{"compound": "SnZnSSe", "space_group": "Pmc21", "method": "DFT (LDA)", "energy of formation [eV per atom]": -0.4}
{"compound": "dicobalt germanide", "space_group": "Pnma", "system": "(010) plane strained biaxially by +2%", "method": "PW91", "calculated band gap [eV]": 0.0, "experiment": "unstrained Co2Ge (hexagonal, P63/mmc): band gap 0 eV (metallic, no gap)"}
{"compound": "lead hafnate", "space_group": "Pm-3m", "system": "lattice parameters set to PbTiO3 values", "method": "DFT (LDA)", "calculated smallest direct gap [eV]": 2.378, "experiment": "unstrained PbHfO3 (perovskite, Pbam): band gap 3.4 eV (optical measurement)"}
{"compound": "CsRbCd2F6", "space_group": "Fm-3m", "system": "uniaxially strained by +1% along [111]", "method": "mBJ", "mean electron mass [electron masses]": 0.56}
{"compound": "zirconia", "space_group": "P42/nmc", "system": "(001) plane strained biaxially by +1.2%", "method": "GW (G0W0@LDA)", "calculated smallest direct gap [eV]": 5.579, "experiment": "ZrO2 (tetragonal, P42/nmc): smallest direct gap 5.87 eV (film, nanostructure, 5 nm layers in Al2O3 nanolaminate, Al2O3 absorption subtracted, optical transmission and reflection)"}
{"compound": "ScRh", "space_group": "Pm-3m", "system": "lattice parameters set to YRh values", "method": "DFT-r2SCAN", "remark": "doubtful", "mean Fermi velocity [10⁵ m/s]": 4.636}
{"compound": "rock-salt strontium oxide", "space_group": "Fm-3m", "method": "CHGNet 0.3.0 (machine-learned potential)", "volume [Å³ per atom]": 18, "experiment": "volume 17.19 Å³/atom (298 K, diffraction)"}
{"compound": "Mg2AsCl", "space_group": "R3m", "system": "uniaxially strained by +2.25% along [0001], zero transverse strain", "method": "HSEsol", "calculated band gap [eV]": 0.5}